Mg2GaAl2 (space group P2/m); RPA@r²SCAN (remark: doubtful: it includes the strain energy of another functional's geometry); formation enthalpy -0.03 eV/atom
C15 NbCr2 (space group Fd-3m), -1% uniaxial strain along [110]; SevenNet-0 (machine-learned potential); total energy per atom referenced to zero strain 0.272 meV atom⁻¹; applied uniaxial stress (σ > 0 for tension) -0.624 GPa
AgSn2Sb (space group R-3m, #166), -1.5% biaxial strain in the (0001) plane; DFT (PBEsol); cell volume per atom 25.3 Å³ per atom
SO2 (sulphur dioxide) (space group P4_2/mnm, #136); vdW-DF2; cell volume per atom 11.8 Å³ per atom [observed: SO2 (Aea2): volume = 18.45 Å³/atom (143 K, diffraction)]
TiSe2 (space group P63mc), -0.8% biaxial strain in the (0001) plane; HSE06+D3(BJ); calculated E_gap 0.00 eV [observed: unstrained TiSe2 (1T, normal state (1x1x1), P-3m1): band gap = 0.08 eV (300 K, ARPES)]
Al3In2N5 (space group Immm, #71), on the lattice of Sc3In2N5; DFT (r2SCAN) (remark: without LO-TO splitting); highest Γ-point phonon frequency 622 cm-1
FeNiSi (space group P6_3/mmc, #194); hybrid DFT (HSE06); magnetic moment per atom 1.03 μB/atom
Mo3Co2Cu3 (space group R32, #155), on the lattice of Mo3Ir2Cu3; DFT (r2SCAN); magnetic moment per atom 0.28 μB/atom